First-principles data

Experimentally, Ru2 Si2 U1 (I4/mmm) has a volume of 17.16 Å³/atom (diffraction). When Ru2 Si2 U1 (I4/mmm) is calculated with MACE-MPA-0 (machine-learned potential) (remark: not the ground state), the cell volume per atom is 16.6 Å³ per atom. In experiments on Ag1 Al1 Se2 (I-42d), the volume is 23.83 Å³/atom (diffraction). When Ag1 Al1 Se2 (P-4m2) is calculated with DFT (r2SCAN), the cell volume per atom is 24.5 Å³ per atom. When Co6 Ni1 Ta2 V2 (P3m1) is calculated with BEEF-vdW, the cell volume per atom is 12.7 Å³ per atom. Experimentally, unstrained Cu1 K1 S3 U1 (Cmcm) has a volume of 23.66 Å³/atom (293 K, diffraction). We ran CHGNet 0.3.0 (machine-learned potential) on Cu1 K1 S3 U1 (Cmcm) (+1.5% uniaxial strain along [001]) and found that its cell volume per atom is 23.8 Å³ per atom. Measurements on NbIr (P4/mmm) find a volume of 15.66 Å³/atom (diffraction). We ran DFT (r2SCAN) on CuAu-type NbIr and found that its cell volume per atom is 15.9 Å³ per atom. When C4 Hf5 P1 (Immm) is calculated with DFT (r2SCAN), the cell volume per atom is 13.6 Å³ per atom. We ran DFT (PBEsol) on B20 CrGe (-3% biaxial strain in the (001) plane) and found that its cell volume per atom is 12.5 Å³ per atom. When Eu2InBi5 (I4/mmm) is calculated with DFT (PBEsol) (remark: not the ground state), the cell volume per atom is 29.1 Å³ per atom. We ran SevenNet-l3i5 (machine-learned potential) on Eu1 Hg4 Sn4 Sr1 (P4mm) and found that its cell volume per atom is 29.2 Å³ per atom. We ran PET-OMAD-S (machine-learned potential) on Ga1 Li1 Pt1 Ti1 (F-43m) and found that its cell volume per atom is 13.9 Å³ per atom. When Ge2 K2 Pb1 Te4 (C2/m) is calculated with DFT (r2SCAN), the cell volume per atom is 33.7 Å³ per atom. When Ti3Co2Au3 (P-62m) (at 2 GPa) is calculated with EAM (force field), the cell volume per atom is 16.0 Å³ per atom.